According to PBE, manganese bromide (MnBr₂) in P3̄m1, trigonal has a volume of 31.4 Å³/atom.

At the HSEsol level, Sn2Ta2O7 in Fd-3m shows a volume of 13.3 Å³/atom. Measurements on Sn2Ta2O7 (Fd-3m) find a volume of 13.04 Å³/atom (diffraction).

According to LDA, beta-iron(II) sulfate has a volume of 10.9 Å³/atom. Measurements on FeSO4 (Pnma) find a volume of 11.81 Å³/atom (293 K, diffraction).

At the RPBE level, BaLa2In2Se7 in Pbam shows a volume of 29.6 Å³/atom.

According to B3LYP, zero-dimensional perovskite tetracesium lead hexabromide has a volume of 47.7 Å³/atom. Measurements on it find a volume of 42.84 Å³/atom (diffraction).

At the SCAN level, Ti₂Na₂Sb₂O in I4/mmm, tetragonal shows a volume of 20.2 Å³/atom. Measurements on it find a volume of 20.40 Å³/atom (diffraction).

At the r2SCAN level, zincblende copper(I) chloride in F4̄3m, cubic shows a volume of 19.2 Å³/atom. In the lab, it shows a volume of 19.90 Å³/atom (diffraction).

According to r2SCAN+rVV10, samaria (Sm₂O₃) in C2/m, monoclinic has a volume of 14.8 Å³/atom. When Sm2O3 (C2/m) is measured, the volume is 14.97 Å³/atom (diffraction).

According to PBEsol, dicalcium magnesium disilicate (Ca₂MgSi₂O₇) in P4̄2₁m, tetragonal has a volume of 12.7 Å³/atom. In the lab, it shows a volume of 12.81 Å³/atom (diffraction).

At the optB88-vdW level, monoclinic barium orthotitanate shows a volume of 17.8 Å³/atom. Experimentally, it has a volume of 17.65 Å³/atom (diffraction).

According to PBE0, monoclinic CaSi₂O₅ has a volume of 10.0 Å³/atom. Experimentally, it has a volume of 10.00 Å³/atom (diffraction).

At the HSE06+D3 level, fluorite-type cobalt disilicide shows a volume of 12.0 Å³/atom. Experimentally, it has a volume of 12.87 Å³/atom (diffraction).

According to OFR2, rhodium silicide (RhSi) in P2₁/c, monoclinic has a volume of 13.2 Å³/atom. When RhSi (P21/c) is measured, the volume is 13.04 Å³/atom (diffraction).

According to vdW-DF-cx, berndtite (tin disulfide) in P3̄m1, trigonal has a volume of 22.7 Å³/atom.

According to B3LYP, Ba2GaSe4 in P21/c has a volume of 33.1 Å³/atom.

At the HSEsol level, tetragonal AuCsI₃ perovskite in I4/mmm, tetragonal shows a volume of 40.7 Å³/atom. In the lab, it shows a volume of 41.49 Å³/atom (297 K, diffraction).

According to r2SCAN+D4, lanthanum oxytelluride (La₂O₂Te) in I4/mmm, tetragonal has a volume of 22.2 Å³/atom. When it is measured, the volume is 22.26 Å³/atom (diffraction).

According to PBE+D3, C14 Laves phase Fe₂Nb in P6₃/mmc, hexagonal has a volume of 12.5 Å³/atom.

At the optB88-vdW level, copper(I) azide (CuN₃) in I4₁/a, tetragonal shows a volume of 12.9 Å³/atom.

According to SCAN, copper aluminate spinel has a volume of 9.4 Å³/atom. Measurements on it find a volume of 9.33 Å³/atom (diffraction).

According to vdW-DF2, Heusler SnZrNi₂ has a volume of 16.9 Å³/atom. In the lab, it shows a volume of 15.38 Å³/atom (diffraction).

At the MS2 level, laurite (ruthenium disulfide) shows a volume of 14.9 Å³/atom. Experiment gives it a volume of 14.72 Å³/atom (diffraction).

At the AM05 level, coloradoite (mercury telluride) shows a volume of 34.9 Å³/atom. In experiments on HgTe (F-43m), the volume is 34.01 Å³/atom (diffraction).

At the HSE06 level, perovskite ytterbium ferrite shows a volume of 11.0 Å³/atom. In the lab, it shows a volume of 11.01 Å³/atom (diffraction).